Within HSE06 hybrid DFT, orthorhombic ZnGeN₂ (space group Pna2₁) is found to have a calculated minimum vertical gap between the valence and conduction bands of 3.21 eV. Experimentally, ZnGeN2 (Pna21) has a band gap of 3.4 eV (beta-NaFeO2-type orthorhombic, powder, UV-vis diffuse reflectance).
Rb₂TlSbCl₆ (space group Fm3̄m) was studied in HSE06 hybrid DFT, where its calculated minimum vertical gap between the valence and conduction bands equals 1.99 eV.
Within HSE06 hybrid DFT, Mg₃TeSe₂ (space group Imm2) is found to have a calculated minimum vertical gap between the valence and conduction bands of 3.02 eV.
Within HSE06 hybrid DFT, K₂CaY₂Se₅ (potassium calcium yttrium selenide) (space group R3m) is found to have a calculated minimum vertical gap between the valence and conduction bands of 2.30 eV.
Within HSE06 hybrid DFT, ordered Sr₀.₅Ca₀.₅O (space group R3̄m) is found to have a calculated minimum vertical gap between the valence and conduction bands of 5.18 eV.
Within HSE06 hybrid DFT, ThSn₂Se₄ (thorium tin selenide) (space group I4̄2d) is found to have a calculated minimum vertical gap between the valence and conduction bands of 1.57 eV.
Cs4Ba3Mg10P10 (space group R-3m) was studied in LAK, where its calculated minimum vertical gap between the valence and conduction bands equals 0.46 eV.
Within HSE06 hybrid DFT, La2CdGeO6 (space group R-3) is found to have a calculated minimum vertical gap between the valence and conduction bands of 4.77 eV.
CsCuNpS₃ (cesium copper neptunium sulfide) (space group Cmcm) was studied in r2SCAN meta-GGA, where its calculated minimum vertical gap between the valence and conduction bands equals 0.93 eV.
InTiO3 (space group P-31m) was studied in HSE06 hybrid DFT, where its calculated minimum vertical gap between the valence and conduction bands equals 4.08 eV and its ρ equals 4.52 g/cc.
Within PBE0, BiAlF₆ (bismuth aluminum fluoride) (space group P4₁22) is found to have a calculated minimum vertical gap between the valence and conduction bands of 7.18 eV, a calculated band gap including spin-orbit coupling of 5.96 eV, a ρ of 3.51 g/cc and a decomposition energy (negative if stable) of 68 meV atom⁻¹.
Within r2SCAN meta-GGA, Cs₂AgGaF₆ (cesium silver gallium fluoride) (space group R3̄m) is found to have a calculated minimum vertical gap between the valence and conduction bands of 3.52 eV.
Within HSE06 hybrid DFT, TlPO₂F₂ (space group P1̄) is found to have a calculated minimum vertical gap between the valence and conduction bands of 5.51 eV.
Within HSE06 hybrid DFT, Cs₂CaP₂O₇ (space group Cm) is found to have a calculated minimum vertical gap between the valence and conduction bands of 6.82 eV.
Within HSE06 hybrid DFT, Fe₃Al₂Ge₃ (iron aluminum germanide) (space group P1̄) is found to have a calculated minimum vertical gap between the valence and conduction bands of 0.43 eV.
Cs3InSn4 (space group Cmcm) was studied in HSE06 hybrid DFT, where its calculated minimum vertical gap between the valence and conduction bands equals 1.17 eV.
CsSnICl₂ (space group Cm) was studied in HSE06 hybrid DFT, where its calculated minimum vertical gap between the valence and conduction bands equals 1.82 eV, its ρ equals 3.47 g/cc and its decomposition energy (negative if stable) equals 16 meV atom⁻¹.
CaMg₅N₄ (calcium magnesium nitride) (space group P3̄m1) was studied in HSE06 hybrid DFT, where its calculated minimum vertical gap between the valence and conduction bands equals 2.97 eV.
Within HSE06 hybrid DFT, CsRbTe (space group Pnma) is found to have a calculated minimum vertical gap between the valence and conduction bands of 2.80 eV.
Within r2SCAN meta-GGA, LaLuAl₂O₆ (lanthanum lutetium aluminum oxide) (space group Cm) (spin-paired calculation) is found to have a calculated minimum vertical gap between the valence and conduction bands of 4.98 eV.
NaFe2F6 (space group C2) was studied in r²SCAN+U, where its calculated minimum vertical gap between the valence and conduction bands equals 0.92 eV.
RbPbBr3 (space group R-3) was studied in r2SCAN meta-GGA, where its calculated minimum vertical gap between the valence and conduction bands equals 3.90 eV.
Within r²SCANh, LiInO₂ (lithium indium oxide) (space group I4₁/amd) is found to have a calculated minimum vertical gap between the valence and conduction bands of 4.10 eV, a ρ of 5.91 g/cc and a decomposition energy (negative if stable) of -43 meV atom⁻¹.
Within HSE06 hybrid DFT, KCaBiI₆ (potassium calcium bismuth iodide) (space group C2) is found to have a calculated minimum vertical gap between the valence and conduction bands of 3.77 eV.